First-principles data

According to r²SCAN, CaCl₂F₈ [P4/mcc, tetragonal] has a computed VBM–CBM gap of 3.80 eV.
According to r²SCAN, ScRu₂Si₂ [Pbcm, orthorhombic] (spin-unpolarized) has a bulk elastic modulus of 199 GPa.
At the HSE level, Li₃VS₄ [I4̄2m, tetragonal] shows a computed VBM–CBM gap of 2.62 eV.
At the r²SCAN level, Na6(C2)(CN2)2 [Fmmm] shows a net magnetization of 0.00 μB per atom.
At the r²SCAN+rVV10 level, Ca₃La₂Te₆ [R3̄m, rhombohedral] shows a volume of 35.5 A^3/atom.
According to r²SCAN, Nb₂RuB₂ [P4/mbm, tetragonal] has a bulk elastic modulus of 283 GPa.
At the r²SCAN level, MgTe₂ [Pnnm, orthorhombic] shows a computed VBM–CBM gap of 1.05 eV.
According to HSEsol, Ga₂SeS₂ [Cc, monoclinic] has a formation energy per atom of -0.76 eV per atom.
According to r²SCAN, Mg(BrO₃)₂ [P2₁, monoclinic] has a volume of 14.5 A^3/atom.
According to HSE, IrSe₂Br [P2₁/c, monoclinic] has a computed VBM–CBM gap of 1.87 eV.
At the r²SCAN level, Cr₂Se₂Br [Pnma, orthorhombic] shows a maximum local moment m_max of 3.52 μB, a magnetization of 0.73 T and an energy of the lowest non-ferromagnetic order relative to the ferromagnetic state of 8 meV per magnetic atom.
At the HSE level, LiNiF3 [Pnma] shows a computed VBM–CBM gap of 6.24 eV.
According to r²SCAN, Na₃CoO₄ [Pmn2₁, orthorhombic] has a mass density of 2.75 g/cc, a ΔE vs. competing phases of 54 meV per atom and an energy of cohesion of 3.77 eV per atom.
At the HSE level, Sr₂NiH₅ [Pmn2₁, orthorhombic] shows a volume of 12.9 A^3/atom.
At the HSE level, Ba₉Dy₄Ga₂O₁₈ [P3̄c1, trigonal] (remark: 4f moments left out) shows a net magnetization of 0.00 μB per atom.
Measurements on FeSi (cubic B20, P213) find a band gap of 0.07 eV (single crystal, infrared reflectivity). According to r²SCAN, FeSi [F-43m] (no spin) has a computed VBM–CBM gap of 0.15 eV.
According to r²SCAN+rVV10, BaGdCuTe₃ [Cmcm, orthorhombic] has a computed minimum direct band gap of 1.10 eV.
At the PBE with spin-orbit coupling, by independent particles and with the shift to HSE06's gap level, half-Heusler ZrRhBi (gap: HSE06, wavelength: 589, thickness: 500) shows an independent-particle electronic dielectric constant ε∞ with SOC of 16.84.
At the rev-vdW-DF2 level, Se₃Br₂ [C2/m, monoclinic] shows a computed VBM–CBM gap of 0.95 eV.
According to HSE06+D3, CdTcI₂Cl₄ [P1̄, triclinic] has a computed minimum direct band gap of 1.10 eV and a mass density of 4.71 g/cc.
According to r²SCAN, Sc₃Nb₂N₆ [C2/m, monoclinic] has a mass density of 5.23 g/cc, a ΔE vs. competing phases of 112 meV per atom, an energy of cohesion of 6.53 eV per atom and a density of states at the Fermi level of 0.24 per eV per atom.
According to r²SCAN, HfVMoN [P4/nmm, tetragonal] has a mass density of 10.55 g/cc, an energy of cohesion of 6.37 eV per atom and a density of states at the Fermi level of 0.34 per eV per atom.
According to GGA-PBE, LiIrF₆ [R3̄, rhombohedral] has a formation energy per atom of -1.91 eV per atom.
According to GGA-PBE, Sc₂O₃ [Pbcn, orthorhombic] has a net magnetization of 0.00 μB per atom.
According to GGA-PBE, GaTeI [P2₁/c, monoclinic] has a net magnetization of 0.00 μB per atom.
According to r²SCAN, GdGaAl [P6₃/mmc, hexagonal] has a modulus of rigidity of 53 GPa and a Young's modulus E of 128 GPa.
At the r²SCAN level, ScCoSn [Cm, monoclinic] shows a mass density of 6.42 g/cc, a ΔE vs. competing phases of 217 meV per atom, an energy of cohesion of 4.26 eV per atom and a density of states at the Fermi level of 0.52 per eV per atom.
According to r²SCAN, HfNi₂CuBe₂ [Cmmm, orthorhombic] has a net magnetization of 0.00 μB per atom.
According to r²SCAN+rVV10, NdAuSb₂ [P4/nmm, tetragonal] has a volume of 25.1 A^3/atom.
As measured, Ca2CuZn2P3 (P63/mmc) has a volume of 19.04 Å³/atom (diffraction). At the r²SCAN level, Ca2CuZn2P3 [P63/mmc] shows a volume of 18.7 A^3/atom.
At the GGA-PBE level, NdScN2 [R-3m] shows a formation energy per atom of -1.47 eV per atom.
When Mn2P (P-62m) is measured, the density is 6.333 g/cm³ (X-ray). According to r²SCAN, Mn2P [P4/nmm] has a mass density of 6.12 g/cc, an energy of cohesion of 3.84 eV per atom and a density of states at the Fermi level of 0.452 per eV per atom.